Calculated properties

Within r2SCAN+rVV10, TaTe2 (R-3m) is found to have a ΔHf of -0.4 eV/atom.
Within r2SCAN+rVV10, Cd4TlAsSe4 (R3m) (spin polarisation off) is found to have a ΔHf of -0.6 eV/atom.
Within r2SCAN+rVV10, chalcopyrite AgAlSe2 (I-42d) is found to have a ΔHf of -0.7 eV/atom.
Within r2SCAN+U, RuFeMg2O6 (R3) is found to have a ΔHf of -2.1 eV/atom.
Within r2SCAN, AlNa3P2 (Ibam) is found to have a ΔHf of -0.7 eV/atom.
Within r2SCAN, V3O2 (P4/nmm) is found to have a ΔHf of -1.8 eV/atom.
Li2Si5B50O18 (P1) was studied in r2SCAN+rVV10, where its ΔHf equals -1.2 eV/atom.
W2Cr2Sr3O12 (Pn-3m) was studied in r2SCAN+U, where its ΔHf equals -2.7 eV/atom.
ordered BaHf0.5Zr0.5O3 (R-3m) was studied in r2SCAN, where its ΔHf equals -3.6 eV/atom.
RbClO3 (R3m) was studied in HSE06, where its ΔHf equals -0.7 eV/atom. Experimentally, it has a formation enthalpy of -402.9 kJ/mol (298.15 K, National Bureau of Standards evaluation of thermochemical measurements).
Au3RbCs2 (P-3m1) was studied in r2SCAN, where its ΔHf equals -0.3 eV/atom.
GaLi8Ge (R-3m) was studied in r2SCAN, where its ΔHf equals -0.3 eV/atom.
Within r2SCAN, MnCoCu2S4 (I-42m) is found to have a ΔHf of -0.5 eV/atom.
Within PBE, CoY3 (Pnma) is found to have a ΔHf of -0.1 eV/atom.
Within r2SCAN+U, PdMnAg2F6 (P21/c) is found to have a ΔHf of -1.8 eV/atom.
CrFeCsO4 (I-4) was studied in PBE, where its ΔHf equals -1.7 eV/atom.
Within r2SCAN, Sc2RuCu (Fm-3m) is found to have a ΔHf of -0.5 eV/atom.
Within PBE, ScGdGe (I4/mmm) is found to have a ΔHf of -0.8 eV/atom.
Cd2CsSe3 (P21) was studied in r2SCAN+rVV10, where its ΔHf equals -0.9 eV/atom.
Tl2TeCl4 (P4/mmm) was studied in r2SCAN+rVV10, where its ΔHf equals -0.9 eV/atom.
TlMn2AsTe (P4/nmm) was studied in r2SCAN+rVV10, where its ΔHf equals -0.4 eV/atom.
Within r2SCAN+rVV10, BaThZn4Si4 (P4/mmm) is found to have a ΔHf of -0.4 eV/atom.
NiSc5Si2 (Amm2) was studied in r2SCAN, where its ΔHf equals -0.6 eV/atom.
Within r2SCAN+rVV10, PdNa2O2 (C2/m) (spin polarisation off) is found to have a ΔHf of -1.2 eV/atom.
ZrLaN2Cl (P3m1) was studied in r2SCANh, where its ΔHf equals -2.0 eV/atom.
Ni6FeV (P4/mmm) was studied in r2SCAN+rVV10, where its ΔHf equals -0.1 eV/atom.
TcCoSr2O6 (C2/m) was studied in r2SCAN+U, where its ΔHf equals -2.3 eV/atom.
TaOs (P4/mmm) was studied in r2SCAN, where its ΔHf equals -0.3 eV/atom.
MnBa2F6 (Fm-3m) was studied in PBE, where its ΔHf equals -3.2 eV/atom.
Ca4SbI5 (C2/m) was studied in r2SCAN+rVV10, where its ΔHf equals -1.7 eV/atom.
TaLuPbSrO6 (R3) was studied in r2SCAN, where its ΔHf equals -3.0 eV/atom.
Within r2SCAN+rVV10, FeCoCs3O5 (P3m1) is found to have a ΔHf of -1.6 eV/atom.